rhombohedral SnPbGe$_{2}$ (space group No. 160); r2SCAN; mass per unit volume: 6.460 g/cm^3; average distance from each atom to its closest neighbor: 2.678 angstrom; cell parameter a: 4.406 angstrom; c-axis lattice parameter: 21.61 angstrom; avg. NN distance at the Pb site (4 neighbors): 2.722 angstrom
MnCoPb (space group F-43m); LDA; density of states within about 0.2 eV of the Fermi energy: 1.009 states/eV per atom; mean Fermi speed: 2.566 10⁵ m/s; spin polarization near E$_{F}$: -55.39 %; maximum local spin moment: 3.172 Bohr magnetons
FeSi-type MnSi, +1% axial strain in the [110] direction; AM05; density of states within about 0.2 eV of the Fermi energy: 0.747 states/eV per atom; spin polarization near E$_{F}$: -34.22 %; maximum local spin moment: 0.912 Bohr magnetons; vs measured: unstrained MnSi (cubic B20, P213): ordered moment 0.4 μB (for Mn, helimagnetic ordered state)
tetragonal V$_{2}$Se$_{8}$I (space group No. 97); PBE; mean atomic volume: 27.2 Å³/atom
monoclinic Be$_{5}$ZnO$_{6}$ (space group No. 8); MACE-MPA-0 (machine-learned potential); VRH shear modulus G: 96.88 GPa; modulus of elasticity (Hill average): 245.3 GPa
tetragonal CSi$_{5}$N$_{8}$ (space group No. 82), -0.5% axial strain in the [001] direction; LDA; conduction-band effective mass: 0.55 m_0
Ga6AlSb7 (space group Imm2), at 3 GPa; LAK; m$_{h}$* (harmonic average over directions): 0.097 m_0
orthorhombic Hg$_{2}$Mn$_{2}$N (space group No. 65), lattice fixed to that of Mg$_{2}$Mn$_{2}$N; PBE; average distance from each atom to its closest neighbor: 2.196 angstrom; avg. NN distance at the Hg site (2 neighbors): 2.177 angstrom
w-BN (space group No. 186); HSEsol; calculated minimum vertical band gap: 9.902 eV; vs measured: BN (hexagonal (layered), P63/mmc): smallest direct gap 6.42 eV (film, 300 K, photocurrent excitation spectroscopy)
trigonal ordered Sn$_{1.5}$Ge$_{0.5}$C (space group No. 156); SCAN; density of states within about 0.4 eV of the Fermi energy: 0.201 states/eV per atom
rhombohedral LiInPCl (space group No. 160), at 8 GPa; GW (G0W0 from PBE); calculated minimum vertical band gap: 2.010 eV
rhombohedral BAlNP (space group No. 160); PBE; calculated minimum vertical band gap: 1.656 eV
tetragonal ZnGa$_{2}$S$_{4}$ (space group No. 111); PBE+D3(BJ); relative energy vs. the I$\bar{4}$ polymorph: 5.89 meV atom⁻¹
Nb4S5Se3 (space group P3m1), +1% biaxial strain in the (0001) plane; r²SCAN+D3(BJ); strain energy per atom: 2.770 meV atom⁻¹; average in-plane stress (tensile positive): 2.225 GPa
orthorhombic Li$_{4}$ZrS$_{3}$O (space group No. 36), -1.6% axial strain in the [100] direction; HSE06@PBE; calculated minimum vertical band gap: 3.896 eV
Fe2Sb (space group P4/nmm); PBE; mean atomic volume: 16.0 Å³/atom
rhombohedral SnPbSSe (space group No. 160); LDA; mean atomic volume: 25.0 Å³/atom
monoclinic ordered In$_{0.25}$Ga$_{0.5}$Al$_{0.25}$As (space group No. 8), uniaxial [001] strain of +1.5%, laterally clamped; HSE06; calculated minimum vertical band gap: 1.389 eV
orthorhombic SrRuO$_{3}$ (space group No. 63); PBEsol (remark: doubtful: the k-mesh, or the interpolation on it, may be too coarse); total DOS at the Fermi energy: 0.442 states/eV per atom
cubic SrTiO3 (space group Pm-3m), -3% biaxial strain in the (001) plane; PBE; lowest optical-branch frequency at the BZ center (negative for an imaginary mode): -213.4 cm^-1; relative permittivity ε$_{r}$ (electronic contribution, averaged over directions): 6.247; vs measured: unstrained SrTiO3 (perovskite, Pm-3m): electronic permittivity 5.2
monoclinic NaAuO$_{2}$ (space group No. 12); PBE (remark: doubtful; without LO-TO splitting); ω$_{max}$(Γ): 555 cm^-1
HfCl4 (space group P2/c); MACE-MPA-0+D3(BJ) (machine-learned potential); mean atomic volume: 27.8 Å³/atom; vs measured: volume 27.35 Å³/atom (diffraction)
tetragonal Tm$_{2}$Hf$_{2}$Mn$_{4}$Si$_{7}$ (space group No. 139); PBE; mean atomic volume: 15.2 Å³/atom
monoclinic ordered Hf$_{0.75}$Zr$_{0.25}$Se$_{1.25}$Te$_{0.75}$ (space group No. 6), -3% (001) biaxial strain; HSE06; calculated electronic band gap: 0.00 eV